crystal	symmetry	method	shear modulus [GPa]	Young's modulus [GPa]	measured
Co<sub>2</sub>Ni<sub>4</sub>Cu	R-3m	r2SCAN	94	246	-
Nb11Al4	P2/m	r2SCAN	74	193	-
ThRh<sub>2</sub>In<sub>2</sub>	Cmc2<sub>1</sub>	r2SCAN	33	90	-
K2SrZn2O4	C2/m	r2SCAN	28	73	-
Ni<sub>3</sub>Sn<sub>4</sub>	C2/m	r²SCAN+rVV10	58	150	shear modulus 50 GPa (293 K, from Young's modulus and Poisson's ratio measured in compression), Young's modulus 135.3 GPa (nanoindentation)
FeSi-type RuSi	-	r2SCAN	114	291	-
BaCu<sub>2</sub>GeS<sub>4</sub>	P3<sub>1</sub>21	r2SCAN	34	86	-
LiSbTe<sub>2</sub>	R-3m	r²SCAN+rVV10	22	55	-
ZnGa<sub>2</sub>Se<sub>4</sub>	P-42m	r2SCAN	30	74	-
TaZn<sub>7</sub>Ge<sub>8</sub>As<sub>12</sub>P<sub>4</sub>	P1	r2SCAN	40	100	-
Pb<sub>2</sub>WO<sub>5</sub>	C2/m	r2SCAN	16	42	-
Cu<sub>2</sub>InBSe<sub>4</sub>	I-4	PBEsol	31	83	-
NaZnPO<sub>4</sub>	P2<sub>1</sub>/c	r²SCAN+rVV10	20	54	-
C54 TiGe<sub>2</sub>	Fddd	r2SCAN	92	221	-
Sm3Cu4Sn4	Immm	r2SCAN	55	136	-
NaTbGeO4	Pnma	r2SCAN	47	122	-
Ag<sub>2</sub>HfS<sub>3</sub>	Cmce	r2SCAN	22	61	-
AgMgInSe<sub>3</sub>	C222<sub>1</sub>	r²SCAN+rVV10	14	38	-
MoCoB	Pnma	PBEsol	193	486	-
melilite-type Ca<sub>2</sub>MgSi<sub>2</sub>O<sub>7</sub>	-	r2SCAN	40	107	-
Cu2MgSiTe4	I-42m	r2SCAN	23	60	-
Ti<sub>3</sub>CO<sub>2</sub>	Fddd	r2SCAN	133	334	-
Pb15NbTe24	P1	r²SCAN+rVV10	13	33	-
Ti<sub>2</sub>NbGa	Cmcm	r2SCAN	64	167	-